DFT results

tetragonal ordered Ta3W0.5Mo0.5 [I4/mmm]
functional: r²SCAN
cell volume per atom: 17.4 Å^3/atom

trigonal CoFe2 [P-3m1], (0001) biaxial strain, ε = -2.4%
functional: MEAM (force field)
cell volume per atom: 11.2 Å^3/atom

tetragonal AlPd8 [I4/mmm], under 1.5 GPa
functional: MACE-MPA-0 (machine-learned potential)
cell volume per atom: 15.1 Å^3/atom

monoclinic Ga2In2N3As [Pm]
functional: r²SCAN
cell volume per atom: 18.0 Å^3/atom

monoclinic Al5IrHf2 [C2/m]
functional: PET-OMat-S (machine-learned potential)
cell volume per atom: 17.2 Å^3/atom

rhombohedral Ti3La4O12 [R-3], (11-20) biaxial strain, ε = -3%
functional: GGA-PBEsol
cell volume per atom: 11.6 Å^3/atom
experiment: unstrained Ti3La4O12 (R-3): volume = 12.33 Å³/atom (diffraction)

ZrRuFePb [F-43m]
functional: optPBE-vdW
cell volume per atom: 17.0 Å^3/atom

monoclinic InTa2Se2S2 [Cc], Cc site ordering, fraction of unlike pairs = 71%
functional: r²SCAN
cell volume per atom: 24.3 Å^3/atom

Mg3NbIr4 [P4/mmm]
functional: r²SCAN
cell volume per atom: 15.0 Å^3/atom

orthorhombic NiIrCa [Imma]
functional: PET-OMat-S (machine-learned potential)
cell volume per atom: 16.7 Å^3/atom

hexagonal CdCaOS [P63mc]
functional: PBEsol+D3(BJ)
cell volume per atom: 18.6 Å^3/atom

MnCu5Al [P4/mmm]
functional: HSE
remark: not the ground state
cell volume per atom: 14.1 Å^3/atom